Q: What does GW (G0W0 from PBE) give for Nowotny–Juza lithium zinc arsenide?
A: The calculated E_gap is 1.42 eV.
In the lab, it shows a band gap of 1.51 eV (300 K, optical absorption edge).

Q: What does PBEsol give for minrecordite (CaZnC2O6)?
A: The minimum optical phonon frequency ω_min at the Γ point (imaginary modes negative) is 127.9 cm-1, the average κL at room temperature is 3.879 W m-1 K-1, the κph(300 K) perpendicular to the c axis is 4.095 W m-1 K-1, the c-axis κ_lat at room temperature is 3.448 W m-1 K-1 and the isotopically pure lattice thermal conductivity κ_pure at room temperature, averaged over x, y and z is 3.902 W m-1 K-1.

Task: estimate the LDA result for cubic cadmium(II) fluoride (under 12 GPa pressure).
Answer: hole effective mass (harmonic mean over directions) 2.719 m₀

Task: estimate the PBEsol result for layered alpha-lithium aluminum oxide (under 4.5 GPa pressure).
Answer: minimum optical phonon frequency ω_min at the Γ point (imaginary modes negative) 279.1 cm-1, average κL at room temperature 29.32 W m-1 K-1, κph(300 K) perpendicular to the c axis 37.99 W m-1 K-1, c-axis κ_lat at room temperature 11.98 W m-1 K-1 and isotopically pure lattice thermal conductivity κ_pure at room temperature, averaged over x, y and z 30.82 W m-1 K-1
Experimentally, LiAlO2 (P41212) at ambient pressure has a thermal conductivity of 13.5 W/(m K) (300 K, experimental value quoted from Ortiz et al.).